First-principles data

Within r²SCAN, niobium pentoxide (Cmmm) (under uniaxial strain of +2% in the [001] direction, other dimensions fixed) (remark: doubtful) is found to have an effective mass of electrons of 0.43 m_0. When Nb2O5 (α) is measured, the electron mass is 4 m_e (oxygen-deficient, n-type, Seebeck effect).
Within HSE06, antifluorite magnesium silicide is found to have a computed direct gap E_g,dir of 2.574 eV. In the lab, it shows a smallest direct gap of 2.17 eV.
Within PBEsol+SOC, L12 TiPd3 (remark: doubtful) is found to have a density of states N(E) averaged over approximately E_F ± 0.2 eV of 0.344 states/eV per atom.
Within LDA, Mg3Zr3Tl2 (Amm2) is found to have a ΔE_f of -0.10 eV/atom.
Within r²SCAN, ScTlS2 (P63/mmc) (+2% biaxial strain in the (10-10) plane, other dimensions held) is found to have a static dielectric constant of 38.8.
Within r²SCAN, Sn2C3Si3 (Cm) is found to have an atomic volume of 15.3 A^3/atom.
Ga4TeSe2S (P3m1) was studied in PBE+D3(BJ), where its computed band gap equals 0.55 eV.
Within PBEsol+D3, cubic perovskite BiAlO3 (Pm-3m) is found to have a computed band gap of 1.38 eV.
chalcopyrite AgAlSe2 (I-42d) was studied in HSE06, where its computed direct gap E_g,dir equals 2.176 eV. Measurements on it find a band gap of 2.55 eV (chalcopyrite).
CsCl-type ruthenium aluminide was studied in LDA, where its atomic volume equals 12.9 A^3/atom. Measurements on it find a volume of 13.39 Å³/atom (diffraction).
tin dioxide (P6_222) was studied in PBEsol, where its computed band gap equals 1.97 eV. Measurements on SnO2 (P42/mnm) find a band gap of 3.47 eV (298 K).
Within r²SCAN, GaAl2N3 (C222) (biaxially strained by +2% in the (100) plane) is found to have an atomic volume of 10.9 A^3/atom.
GeSb2S2Te2 (R3m) (+1% biaxial strain in the (0001) plane) was studied in HSE06, where its computed direct gap E_g,dir equals 0.922 eV.
CdI2-type hafnium diselenide was studied in LDA, where its atomic volume equals 23.2 A^3/atom.
A 2D sheet of lithium bromide (in-plane strain: +3.2%, biaxial) was studied in PBEsol, where its ⟨d_NN⟩ equals 2.582 angstrom, its thickness d from the bottommost to the topmost atom equals 2.998 angstrom, its minimum first-shell coordination distance d_min of Li equals 2.582 angstrom and its maximum first-shell bond length around lithium equals 2.584 angstrom.
Within revPBE, TiGeN2O (Cm) is found to have a computed direct gap E_g,dir of 2.118 eV.